Calculated properties

Crystal & Symmetry & System & Method & Remark & Result & expt. \\
\hline
LiAlMnO$_4$ & Pnma & - & r2SCAN & - & net spin moment 0.43 μB per atom & - \\
cubic MoF6 & Im-3m & - & LDA & doubtful & electron band mass 6.13 m₀ & - \\
WReS$_3$Te & P3m1 & - & r2SCAN+rVV10 & - & electronic density of states near the Fermi level (within about 0.2 eV) 0.295 states/eV per atom; degree of spin polarisation around E$_F$ 53.52 %; maximum local spin moment 0.682 μB & - \\
Rb2Zn3GeAs4 & C222 & - & PBEsol & doubtful & electronic density of states near the Fermi level (within about 0.2 eV) 0.121 states/eV per atom & - \\
ordered W$_{0.75}$Mo$_{0.25}$O$_3$ & P4mm & +2% biaxial strain in (001), no Poisson relaxation & PBEsol & - & mean NN distance 1.846 Å; shortest W–X distance (X in the first shell) 1.759 Å; maximum first-shell bond length around tungsten 1.934 Å & - \\
ordered HfSe$_{0.25}$S$_{1.75}$ & - & nanosheet & HSE06@PBE & - & EA 4.79 eV & - \\
BaPbHfZrO6 & Pmmm & +2% uniaxial strain along [010], other dimensions held & r2SCAN & - & theoretical energy gap 3.87 eV & - \\
RuCoSn2 & P21 & +0.5% biaxial strain in the (010) plane & PBE & - & net spin moment 0.26 μB per atom & - \\
fcc palladium & - & - & GFN1-xTB (tight binding) & - & V/N 15.8 Å3/atom & volume 14.71 Å³/atom (diffraction) \\
rock-salt lead telluride & - & - & PBEsol & - & V/N 33.4 Å3/atom & volume 33.36 Å³/atom (120 K, diffraction) \\
Ni$_3$Fe & Pmmn & - & EAM (force field) & - & V/N 10.5 Å3/atom & Ni3Fe (Pm-3m): volume 11.14 Å³/atom (diffraction) \\
Mg$_3$SSe$_2$ & P-6m2 & - & PET-OMat-S+D3(BJ) (machine-learned potential) & - & lowest optical-branch frequency at the BZ center (negative for an imaginary mode) -34.89 cm⁻¹ & - \\
Ga$_2$AlP$_3$ & C222 & - & PBE & - & unit-cell parameter a 5.506 Å; lattice constant b 16.52 Å; lattice parameter c 5.504 Å; crystal density 3.442 g/cm3; mean NN distance 2.381 Å; shortest Al–X distance (X in the first shell) 2.379 Å & - \\
Tl2SnCl6 & Fm-3m & - & HSE06@PBE & - & theoretical energy gap 3.73 eV & - \\
VPtSi & F-43m & same cell size and shape as VRuSi & PBEsol & - & lowest optical-branch frequency at the BZ center (negative for an imaginary mode) 281.7 cm⁻¹ & - \\
WZ gallium arsenide & - & +0.75% uniaxial strain parallel to [0001] & MACE-MPA-0+D3(BJ) (machine-learned potential) & - & strain energy E$_s$ 0.568 meV atom⁻¹; uniaxial normal stress (compression negative) 1.049 GPa & - \\